Computed values

Crystal; Symmetry; System; Theory; Remark; Result; expt.
GaAl6P7; I-4m2; -; r2SCAN meta-GGA; -; hole effective mass (harmonic mean over directions) 0.353 m₀; -
trigonal Ag1 Ca1 Cu2 Zn2; P-3m1, No. 164; -; DFT (PBEsol); without LO-TO splitting; highest Γ-point phonon frequency 209 cm^-1; -
orthorhombic Cd1 Cs1 Se3 Y1; Cmcm, No. 63; -; r²SCAN50; -; calculated smallest valence-to-conduction band gap at the same k-point 5.589 eV; optical gap = 2.54 eV (for light along the 11.1 Å axis, at an unstated temperature, by optical absorption, on a single crystal)
cubic C1 Hf3 N3 Zr1; Pm-3m, No. 221; -; DFT (PBEsol); -; minimum optical phonon frequency ω_min at the Γ point (imaginary modes negative) 152.5 cm^-1; -
triclinic Br3 H2 I2 In1; P1, No. 1; -; r²SCAN+D4; doubtful; hole effective mass (harmonic mean over directions) 1.370 m₀; -
orthorhombic Ag4 Ca1 P2; Cmmm, No. 65; (001) plane strained biaxially by +1.6%, remaining dimensions unchanged; r2SCAN meta-GGA; -; minimum optical phonon frequency ω_min at the Γ point (imaginary modes negative) 64.08 cm^-1; -
tetragonal Cu1 Ga1 Mg2 Te4; I-42m, No. 121; -; r2SCAN meta-GGA; -; calculated E_gap 1.26 eV; -
Sb2Te3; I41md; on the lattice of In2Te3; PET-OMat-S (machine-learned potential); -; minimum optical phonon frequency ω_min at the Γ point (imaginary modes negative) -47.75 cm^-1; -
hexagonal Ba1 Ni1 O3; P6_3mc, No. 186; uniaxial strain ∥ [11-20]: -3%; DFT (PBEsol); -; "a-axis lattice constant 5.591 angstrom; lattice parameter c 4.799 angstrom; mass density 6.372 g/cm3; mean NN distance 2.036 angstrom; shortest Ba nearest-neighbour distance 2.719 angstrom; maximum first-shell bond length around barium 3.509 angstrom"; unstrained Ba1 Ni1 O3 (P63mc): a = 5.631, c = 4.808 Å (diffraction)
InGaN2; P-4m2; -; PBEsol+D3(BJ); -; atomic volume 13.3 Å^3/atom; -
trigonal C2 K1 Pd1 Rb1; P3m1, No. 156; -; DFT-LDA; -; formation energy 0.07 eV/atom; -
tetragonal Cd1 Pb1 S2; P4/mmm, No. 123; -; SevenNet-0 (machine-learned potential); -; atomic volume 24.1 Å^3/atom; -
rhombohedral ordered GaP0.5Sb0.5; R3m, No. 160; (0001) plane strained biaxially by +2.4%; DFT (PBEsol); -; "total energy per atom referenced to zero strain 11.57 meV/atom; mean in-plane normal stress in the tension-positive convention 3.063 GPa"; -
In2Ge2Ga2Te3Se3; Amm2; -; WC; -; calculated E_gap 0.00 eV; -
monoclinic Br2 I2 Sn1; C2/c, No. 15; -; HSE06+D3(BJ); -; conduction-band effective mass 0.75 m₀; -
trigonal Cd2 Hg1 S2 Te1; P3m1, No. 156; -; PBEsol+D3; -; atomic volume 27.5 Å^3/atom; -
Ba4SiGeO8; Pmn21; -; r²SCAN-L; -; conduction-band effective mass 0.49 m₀; -
trigonal Cu3 Fr1 S2; P-3m1, No. 164; -; PBEsol0; -; calculated E_gap 3.36 eV; -
trigonal Sb4 Sn1 Te7; P-3m1, No. 164; -; r²SCAN+rVV10; -; "a-axis lattice constant 4.316 angstrom; lattice parameter c 24.22 angstrom; mass density 6.370 g/cm3; mean NN distance 3.049 angstrom"; a = 4.295, c = 23.973 Å
tetragonal Mo1 W5; P4/mmm, No. 123; lattice fixed to that of Nb5Mo; HSE06 hybrid DFT; -; calculated E_gap 0.00 eV; -
trigonal ordered ZnS0.5Te0.5; P3m1, No. 156; +3% uniaxial deformation along [11-20], cell otherwise fixed; DFT (PBEsol); without LO-TO splitting; highest Γ-point phonon frequency 315 cm^-1; -
tetragonal Al2 Li1 Na1 S4; I-4, No. 82; -; r2SCAN meta-GGA; -; "minimum optical phonon frequency ω_min at the Γ point (imaginary modes negative) 115.2 cm^-1; mean high-frequency relative permittivity 3.841; zero-frequency electronic refractive index (directional average) 1.960; signed birefringence (n_ε − n_ω) 0.017"; -
rhombohedral Ag2 Bi1 Cl6 Na1; R3, No. 146; -; evGW@r²SCAN; -; calculated E_gap 5.50 eV; -
tetragonal Ag1 Ga1 Zr2; P4/mmm, No. 123; -; SOGGA; -; atomic volume 18.4 Å^3/atom; -